chalcopyrite copper gallium sulfide by r²SCAN → volume 18.6 Å³ per atom [experiment: volume = 18.72 Å³/atom (diffraction)]
monoclinic AgIn2Te3I in Cm by r²SCAN+rVV10 → volume 36.1 Å³ per atom
Ca2BiCl in R-3m by r²SCAN+rVV10 → bulk modulus 28 GPa
α-NaFeO2-type KBiSe2 by r²SCAN+rVV10 → volume 30.0 Å³ per atom [experiment: volume = 30.22 Å³/atom (298 K, diffraction)]